Simulation summary

When Fe1 Mn1 Pd6 (P4/mmm, no. 123) is calculated with PET-OMat-S (machine-learned potential), the cell volume per atom is 14.9 Å³/atom.
When K1 La1 Te2 (R-3m, no. 166) (+2% [1-100] uniaxial strain) is calculated with PBE, the strain energy is 1.806 meV per atom and the tension-positive uniaxial stress is 0.747 GPa.
We ran PBEsol on Ga5AlP3As3 (Cm) and found that its a is 17.08 Å, its cell length b is 3.929 Å, its lattice parameter c is 7.862 Å, its crystallographic density D_x is 4.484 g/cm³, its average distance from each atom to its closest neighbor is 2.382 Å and its β angle of the conventional unit cell is 103.3 deg.
We ran GLLB-SC on a sheet of SnSSe and found that its directional harmonic mean hole mass ⟨1/m_h*⟩⁻¹ is 0.405 m0.
We ran RPBE on Bi1 K1 O6 Ti2 (Pmm2, no. 25) (remark: doubtful: it includes the strain energy of another functional's geometry) and found that its enthalpy of formation is -2.28 eV atom⁻¹.
We ran HSE06 on LaCrTeO6 (P-31c) and found that its largest on-site spin moment is 2.849 Bohr magnetons.
We ran r2SCAN+rVV10 on O1 Pb1 (Pmn21, no. 31) (+1.5% biaxial strain in (010), no Poisson relaxation) and found that its theoretical E_g^dir is 2.315 eV. Experiment gives unstrained O1 Pb1 (P4/nmm) a smallest direct gap of 2.84 eV (300 K, optical absorption).
We ran LDA on famatinite-type Cu3AsSe4 (under biaxial strain of +1% in the (001) plane) and found that its theoretical band gap E_g is 0.00 eV. As measured, unstrained Cu3AsSe4 (I-42m) has a band gap of 0.88 eV (298 K).
When c-BN (1.5 GPa) is calculated with GFN1-xTB (tight binding), the average electron effective mass is 0.91 m0.
We ran SevenNet-0 (machine-learned potential) on Fe2 Ni5 Pt1 (Pmmm, no. 47) and found that its softest optical mode frequency at q = 0 (negative if unstable) is 82.11 cm⁻¹.
We ran MACE-MPA-0+D3(BJ) (machine-learned potential) on T2-MgAl2C2 and found that its cell volume per atom is 11.3 Å³/atom. Measurements on MgAl2C2 (P-3m1) find a volume of 11.49 Å³/atom (298 K, diffraction).
When Cu1 Ni1 Sn2 (P-6m2, no. 187) is calculated with PBE, the enthalpy of formation is -0.14 eV atom⁻¹.
We ran PET-OMAD-S (machine-learned potential) on Te1 Zn1 (P6222, no. 180) and found that its softest optical mode frequency at q = 0 (negative if unstable) is 46.81 cm⁻¹.
We ran PET-OMAD-S (machine-learned potential) on Li3 Mg1 (Fm-3m, no. 225) and found that its cell volume per atom is 19.9 Å³/atom.
When H7 Re1 Sr3 (P63/mmc, no. 194) is calculated with PBE0@PBE, the theoretical band gap E_g is 2.55 eV.
We ran PBEsol on MgFe2O4 (Fd-3m) (remark: not the ground state) and found that its cell volume per atom is 10.6 Å³/atom. When it is measured, the volume is 10.43 Å³/atom (diffraction).
When Ge1 Ru4 Si3 (R3, no. 146) (-4.5% biaxial strain in (0001), no Poisson relaxation) is calculated with vdW-DF2 (remark: doubtful: the gap is so narrow that the bands may be crossed or inverted), the theoretical E_g^dir is 0.145 eV.
When a two-dimensional crystal of Sb1 Sc1 Se1 Te2 is calculated with r²SCAN, the directional harmonic mean hole mass ⟨1/m_h*⟩⁻¹ is 0.386 m0.
We ran PBEsol on Al1 As2 Ga1 In4 Sb4 (Cm, no. 8) (under biaxial strain of +1% in the (010) plane) and found that its a is 7.709 Å, its cell length b is 13.20 Å, its lattice parameter c is 7.712 Å, its crystallographic density D_x is 5.364 g/cm³, its average distance from each atom to its closest neighbor is 2.624 Å and its shortest bond length from Al to its first coordination sphere is 2.561 Å.
We ran PBE+U on Cs1 Mn1 O8 Se2 (C2, no. 5) and found that its enthalpy of formation is -1.50 eV atom⁻¹.
We ran PBE on wurtzite BAs (P63mc) (-2% biaxial strain in the (0001) plane) and found that its cell volume per atom is 13.4 Å³/atom. Measurements on unstrained BAs (F-43m) find a volume of 13.63 Å³/atom (diffraction).
We ran PBEsol on Mo2 O9 W1 (P-3m1, no. 164) (5 GPa) and found that its relative change in volume ΔV/V_0 is -2.029 %.
When Ag1 Cd1 O4 V1 (Pnma, no. 62) is calculated with PBE+U, the enthalpy of formation is -1.70 eV atom⁻¹.
When Al1 Ni2 W1 (Fm-3m, no. 225) is calculated with EAM (force field), the cell volume per atom is 13.7 Å³/atom.
When C8 Ta7 Ti1 (Pmmm, no. 47) is calculated with PET-OMat-S (machine-learned potential), the B_0 is 312 GPa.
We ran MACE-MPA-0 (machine-learned potential) on Ge1 Tl1 Y1 (Cmcm, no. 63) and found that its cell volume per atom is 24.8 Å³/atom.
We ran PBE on Co3 Cu5 Ru2 (P-6m2, no. 187) and found that its a is 2.605 Å, its lattice parameter c is 20.70 Å, its crystallographic density D_x is 9.512 g/cm³, its average distance from each atom to its closest neighbor is 2.550 Å, its shortest bond length from Cu to its first coordination sphere is 2.560 Å and its maximum first-shell Cu–neighbour separation r_max is 2.605 Å.
We ran PET-OMat-S (machine-learned potential) on N4 Nb3 Ta1 (Pm, no. 6) (remark: without LO-TO splitting) and found that its maximum zone-center phonon frequency (no LO-TO splitting) is 586 cm⁻¹.
We ran PBEsol on As2 Ga1 In1 (P3m1, no. 156) (under biaxial strain of +0.8% in the (0001) plane) (remark: without LO-TO splitting) and found that its maximum zone-center phonon frequency (no LO-TO splitting) is 246 cm⁻¹.
When Cd1 O4 Zn3 (Cm, no. 8) (P1 ordering, 46% unlike pairs) is calculated with PBEsol, the E − E(Cm ordering) is -9.247 meV per atom.
We ran SCAN on Ga1 O3 Sc1 (R-3, no. 148) (in the GaAlO3 lattice) and found that its theoretical E_g^dir is 5.540 eV.
We ran r²SCAN on Bi1 Hf3 (P63/mmc, no. 194) (in the Ti3Bi lattice) and found that its average distance from each atom to its closest neighbor is 2.935 Å and its average of the 12 shortest interatomic distances from the Hf site is 2.967 Å.